Task: estimate the r²SCAN+D4 result for Bi2Te3 (space group R-3m).
Answer: hole effective mass (harmonic mean over directions) 0.191 m₀, Hill shear modulus 17.43 GPa, Hill-averaged Young's modulus 43.22 GPa, single-crystal elastic constant C11 68.66 GPa and single-crystal elastic constant C12 18.36 GPa
Measurements on it find a hole mass of 0.2 m_e (300 K), a shear modulus of 18 GPa (polycrystal, 300 K, resonant ultrasound), a Young's modulus of 47 GPa (polycrystal, 300 K, resonant ultrasound), a C11 of 68.5 GPa (280 K, ultrasound) and a C12 of 21.8 GPa (280 K, ultrasound).

Q: What does PBE+D3(BJ) give for Al$_3$AsGa$_3$P$_5$ (space group P1, #1) (remark: doubtful: it includes the strain energy of another functional's geometry)?
A: The ΔH$_f$ is -0.47 eV per atom.

Q: What does rSCAN give for Y$_2$GaAl$_3$N$_6$ (yttrium gallium aluminum nitride) (space group P3m1, #156)?
A: The hole effective mass (harmonic mean over directions) is 0.603 m₀.

Task: estimate the PBE result for Ba2AgInO4 (space group P4/mmm) (remark: doubtful).
Answer: wavenumber of the lowest-lying optical phonon at the Brillouin zone centre (negative if imaginary) 43.93 cm^-1

Task: estimate the GW (G0W0 from LDA) result for N$_2$SiZn (space group P3m1, #156) (-1% uniaxial strain along [0001]).
Answer: calculated energy band gap 2.06 eV

Task: estimate the Stillinger-Weber (force field) result for Cd2Zn6S7Se (space group Cm) (+1.5% biaxial strain in the (010) plane).
Answer: strain energy E$_s$ 3.861 meV/atom and avg. in-plane stress (+ = tension) 1.879 GPa

Task: estimate the rVV10 result for BN$_2$Sb (space group Cm, #8) (remark: doubtful: the result may have an error that comes from the set-up or the analysis).
Answer: average Sb-site bond length (first coordination sphere) 2.208 Å

Q: What does PBE give for N$_8$Si$_5$Zr (space group Pm, #6) (remark: doubtful: it includes the strain energy of another functional's geometry)?
A: The ΔH$_f$ is -0.95 eV per atom.

Task: estimate the PET-OMAD-S (machine-learned potential) result for Cd2AsCl (space group R-3m).
Answer: atomic volume 23.1 A^3/atom

Q: What does PET-OMAD-S (machine-learned potential) give for Pd (space group Fm-3m) (+2% biaxial strain in the (001) plane, other dimensions held)?
A: The strain energy E$_s$ is 13.75 meV/atom and the avg. in-plane stress (+ = tension) is 6.705 GPa.

Q: What does PBE give for ferroelectric orthorhombic HfO$_2$ (-2.4% uniaxial strain along [010])?
A: The strain energy E$_s$ is 6.710 meV/atom and the stress along the uniaxial loading direction (positive for tension) is -7.542 GPa.

Q: What does PBEsol+D3 give for CdHgZn$_2$S$_4$ (cadmium mercury zinc sulfide) (space group P3m1, #156) (+3% biaxial strain in the (0001) plane)?
A: The hole effective mass (harmonic mean over directions) is 0.335 m₀.